Calculated properties

At the WC level, the (001) facet of PtHfGe (No. 62) (slab thickness = 11.5 Å) shows a work function Φ of 4.00 eV.
At the TM level, the (10-11) surface of Co2PdNi2 (R-3m) (4.4 Å film) shows a work function Φ of 4.67 eV.
According to DFT-HSE06, S-site As (site 2 of 3) in a sheet of MoWS$_{3}$Se (doped with 8.33% arsenic) (remark: doubtful) has a work function Φ of 5.79 eV.
According to DFT-HSE06, the (100) surface of BaRuZnP (P4/nmm) (5.9 Å film) has a work function Φ of 3.09 eV.
At the r2SCAN+D3(BJ) level, a 2D slab of PdVTe$_{4}$ (No. 8) (1-layer-thick film) (remark: doubtful) shows a work function Φ of 4.72 eV.
According to DFT-r2SCAN, the (11$\bar{2}$0) facet of Bi$_{2}$TiHf$_{3}$P$_{2}$ (No. 156) (slab thickness = 5.6 Å) has a work function Φ of 4.24 eV.
According to HISS+SOC, the (001) surface of CaTcF6 (Fm-3m) (8.3 Å film) has a work function Φ of 6.70 eV.
According to N12, the (101) facet of Pd$_{4}$WV (No. 123) (slab thickness = 10.6 Å) has a work function Φ of 4.24 eV.
At the DFT-HSE06 level, the (010) facet of Ni$_{4}$PtFe$_{2}$ (No. 8) (slab thickness = 6.4 Å) shows a work function Φ of 4.18 eV.
According to DFT (LDA), the (010) facet of Zn$_{6}$TiZr$_{5}$ (No. 65) (slab thickness = 13.8 Å) has a work function Φ of 4.19 eV.
In experiments on CuBi2O4 (P4/ncc), the work function is 5.79 eV (film, UPS secondary-electron cutoff). At the DFT-PBEsol level, the (100) facet of CuBi$_{2}$O$_{4}$ (No. 139) (slab thickness = 9.8 Å) shows a work function Φ of 4.81 eV.
At the DFT-HSE06 level, the (110) facet of SnAuPd$_{4}$ (No. 12) (slab thickness = 14.2 Å) shows a work function Φ of 4.69 eV.